DFT results

Sr5S4Se (C2/m) by HSE06 → formation energy -2.3 eV per atom
trigonal Al2NiTi (#156) by PET-OMat-S (machine-learned potential) → formation energy -0.2 eV per atom
K2PtI2Br2 (Cmmm) by PBEsol → formation energy -1.1 eV per atom
trigonal InZnCsCl6 (#149) by r2SCAN → formation energy -1.6 eV per atom
orthorhombic Sr2TeSe5 (#35) by AM05 → formation energy -1.1 eV per atom
KGdS2 (R-3m) by MACE-MPA-0 (machine-learned potential) → formation energy -1.9 eV per atom
ZrMnZnCu3 (R3m) by r2SCAN → formation energy -0.2 eV per atom
hexagonal CoIrTa (#194) by r2SCAN+rVV10 → formation energy -0.4 eV per atom
tetragonal Al4NiPtRu2 (#123) by HSE06 (remark: doubtful: it includes the strain energy of another functional's geometry) → formation energy -1.0 eV per atom
tetragonal AlHg2CuSe4 (#82) by SCAN → formation energy -0.5 eV per atom
orthorhombic Al4GaPSb4 (#44) by r2SCAN+SOC (remark: doubtful: it includes the strain energy of another functional's geometry) → formation energy -0.3 eV per atom
LaAg2SnGe (I4mm) by PET-OMAD-S (machine-learned potential) → formation energy -0.5 eV per atom
monoclinic Sc4S5Se (#12) by PBEsol → formation energy -1.9 eV per atom
tetragonal NiMoTiHf (#99) by vdW-DF-C09 → formation energy -0.3 eV per atom
tetragonal In2PAs (#123) by PBEsol → formation energy 0.0 eV per atom
Zr4N5 (C2/m) by HSE06 (remark: doubtful: it includes the strain energy of another functional's geometry) → formation energy -1.7 eV per atom
rhombohedral NiSrSi2 (#160) by PBEsol → formation energy -0.5 eV per atom
TiIrCo4 (F-43m) by WC (remark: doubtful: it includes the strain energy of another functional's geometry) → formation energy -0.2 eV per atom
monoclinic BiZnMgSbN4 (#7) by LDA (remark: doubtful: it includes the strain energy of another functional's geometry) → formation energy -0.2 eV per atom
tetragonal Co4LaCaP4 (#123) by vdW-DF-C09 (remark: doubtful: it includes the strain energy of another functional's geometry) → formation energy -1.0 eV per atom
monoclinic Ag2N2C2SO (#6) by SevenNet-l3i5+D3(BJ) (machine-learned potential) → formation energy 0.0 eV per atom
rhombohedral La2SbSe (#166) by vdW-DF-cx (remark: doubtful: it includes the strain energy of another functional's geometry) → formation energy -1.7 eV per atom
rhombohedral Bi2CuKCs4 (#166) by BEEF-vdW → formation energy -0.3 eV per atom
MnCu2Ga (Fm-3m) by r2SCAN (remark: doubtful: it includes the strain energy of another functional's geometry) → formation energy -0.1 eV per atom
tetragonal Rh2WMg (#123) by MS-PBEl (remark: doubtful: it includes the strain energy of another functional's geometry) → formation energy -0.3 eV per atom
tetragonal ZnZr4Mg (#123) by PBEsol → formation energy -0.1 eV per atom
Co2Pt6Cu5Ni3 (C2) by HSE06 (remark: doubtful: it includes the strain energy of another functional's geometry) → formation energy -0.2 eV per atom
tetragonal CoZr2 (#140) by r2SCAN-L (remark: doubtful: it includes the strain energy of another functional's geometry) → formation energy -0.2 eV per atom [experimental value: formation enthalpy -79.3 kJ/mol (by direct synthesis calorimetry)]
Al4TiGeO10 (Amm2) by LDA (remark: doubtful: it includes the strain energy of another functional's geometry) → formation energy -3.2 eV per atom
trigonal TiZrAs2 (#164) by SevenNet-l3i5 (machine-learned potential) → formation energy -1.0 eV per atom
Au2Pd3Sn2 (C2/m) by r2SCAN → formation energy -0.3 eV per atom
tetragonal In2ZnPd3 (#123) by PET-MAD-S 1.6 (machine-learned potential) → formation energy -0.6 eV per atom